{"compound": "copper indium sulfide (CuIn5S8)", "space_group": "No. 216", "method": "r2SCAN+rVV10", "heat of formation [eV atom⁻¹]": -0.7}
{"compound": "intermetallic Ti2TaRe", "space_group": "No. 216", "method": "r²SCAN", "heat of formation [eV atom⁻¹]": -0.3}
{"compound": "FePtP6", "space_group": "C2/m", "method": "r²SCAN", "heat of formation [eV atom⁻¹]": -0.5}
{"compound": "PON", "space_group": "No. 9", "method": "r²SCAN", "heat of formation [eV atom⁻¹]": -1.3, "measured": "PON (alloy, I-42d): formation enthalpy -371.7 kJ/mol (298 K, high-temperature solution calorimetry in sodium molybdate melt)"}
{"compound": "KLiSe", "space_group": "P4/nmm", "method": "r2SCAN+rVV10", "heat of formation [eV atom⁻¹]": -1.4}
{"compound": "intermetallic SrRh2Ga2", "space_group": "No. 139", "method": "r²SCAN", "heat of formation [eV atom⁻¹]": -0.8}
{"compound": "LaBiOS2", "space_group": "No. 129", "method": "r²SCAN", "heat of formation [eV atom⁻¹]": -2.0}
{"compound": "iron niobium nitride (FeNbN2)", "space_group": "No. 194", "method": "r²SCAN", "heat of formation [eV atom⁻¹]": -0.7}
{"compound": "LiGeON", "space_group": "Pca21", "method": "r2SCAN+rVV10", "heat of formation [eV atom⁻¹]": -1.4}
{"compound": "B2 NaCl", "method": "r²SCAN", "heat of formation [eV atom⁻¹]": -1.9, "measured": "NaCl (phase not stated): formation enthalpy -411 kJ/mol, or -2.13 eV/atom (standard enthalpy)"}
{"compound": "ThSbN", "space_group": "I4/mmm", "method": "r²SCAN", "heat of formation [eV atom⁻¹]": -1.5}
{"compound": "nickel palladium arsenide (NiPdAs4)", "space_group": "No. 14", "method": "r2SCAN+rVV10", "heat of formation [eV atom⁻¹]": -0.3}
{"compound": "zirconium palladium antimonide (Zr6PdSb2)", "space_group": "No. 189", "method": "GGA-PBE", "heat of formation [eV atom⁻¹]": -0.6}
{"compound": "KICl", "space_group": "No. 139", "method": "r2SCAN+rVV10", "heat of formation [eV atom⁻¹]": -1.5}
{"compound": "Sn3Se2Br2", "space_group": "No. 166", "method": "r2SCAN+rVV10", "heat of formation [eV atom⁻¹]": -0.6}
{"compound": "neptunium technetium boride (NpTcB4)", "space_group": "No. 65", "method": "r²SCAN", "heat of formation [eV atom⁻¹]": -0.6}
{"compound": "BaSrNCl", "space_group": "No. 11", "method": "GGA-PBEsol", "heat of formation [eV atom⁻¹]": -1.5}
{"compound": "AgGaTeSe", "space_group": "No. 33", "method": "r2SCAN+rVV10", "heat of formation [eV atom⁻¹]": -0.4}
{"compound": "NdCuOTe", "space_group": "No. 129", "method": "r²SCAN", "heat of formation [eV atom⁻¹]": -2.0}
{"compound": "AgC2O2", "space_group": "No. 12", "method": "r²SCAN", "heat of formation [eV atom⁻¹]": -0.4}
{"compound": "thallium chromium tin sulfide (TlCrSn2S6)", "space_group": "No. 162", "method": "r2SCAN+rVV10", "heat of formation [eV atom⁻¹]": -0.7}
{"compound": "ZrGeO4", "space_group": "No. 141", "method": "GGA-PBEsol", "heat of formation [eV atom⁻¹]": -2.6}
{"compound": "Th2RhSiP", "space_group": "No. 194", "method": "r²SCAN", "heat of formation [eV atom⁻¹]": -1.3}
{"compound": "titanium molybdenum boride (TiMoB4)", "space_group": "No. 71", "method": "GGA-PBEsol", "heat of formation [eV atom⁻¹]": -0.8}